formula	symmetry	system	experiment	functional	remark	result
niobium molybdenum nitride (Nb<sub>3</sub>MoN<sub>4</sub>)	#187	+1% (0001) biaxial strain	-	CHGNet 0.3.0 (machine-learned potential)	-	volume 10.7 Å^3/atom
NaLaIn2I6	R3	-1.5% uniaxial strain along [0001]	-	hybrid DFT (HSE06)	-	a-axis lattice constant 8.586 angstrom; cell parameter along the c axis 21.65 angstrom; calculated density 4.156 g/cc; nearest-neighbor distance averaged over all atoms 3.235 angstrom; minimum first-shell coordination distance d<sub>min</sub> of Na 3.219 angstrom; maximum first-shell bond length around sodium 3.317 angstrom
La<sub>2</sub>Au<sub>4</sub>AgSn<sub>3</sub> intermetallic	#115	-	-	PET-OMat-S (machine-learned potential)	without LO-TO splitting	highest phonon wavenumber at q = 0 (without LO–TO splitting) 185 1/cm
ZnGa2GeO6	P-3m1	-	-	DFT (LDA)	-	calculated bandgap 0.00 eV
MgGe<sub>2</sub>O<sub>5</sub>	#63	-	-	SG4	-	calculated bandgap 2.48 eV
Zn<sub>3</sub>P<sub>2</sub>O<sub>8</sub>	#2	ε_[010] = -2.25%, uniaxial	-	G0W0+BSE	-	refractive index at 589 nm including excitonic effects 1.762
lanthanum hexaboride	#221	-	volume = 10.26 Å³/atom (diffraction)	HISS	-	volume 10.1 Å^3/atom
cesium gallium selenide (CsGaSe<sub>3</sub>)	#9	+4.5% shear, axes [100] and [010]	-	hybrid DFT (HSE06)	-	nearest-neighbor distance averaged over all atoms 2.642 angstrom; minimum first-shell coordination distance d<sub>min</sub> of Cs 3.679 angstrom; maximum first-shell bond length around cesium 4.126 angstrom
Pt<sub>2</sub>ZrTeSe<sub>5</sub>	#8	-	-	DFT-PBEsol	doubtful	electron band mass 0.52 mₑ
phosphorus	#205	-	P (bulk phosphorene (black phosphorus)): band gap = 0.3 eV (298 K, bulk)	HSE03	-	calculated bandgap 2.20 eV
CdZrO3	R-3	-	-	MACE-MPA-0 (machine-learned potential)	-	bulk modulus 133 GPa
WNbSeTe<sub>3</sub>	#156	+1.5% shear, axes [1-100] and [11-20]	-	r2SCAN+rVV10	-	electronic DOS in a window of about ±0.4 eV centered on the Fermi energy 0.459 states/eV per atom; strain energy 0.698 meV atom⁻¹; stress in shear 0.570 GPa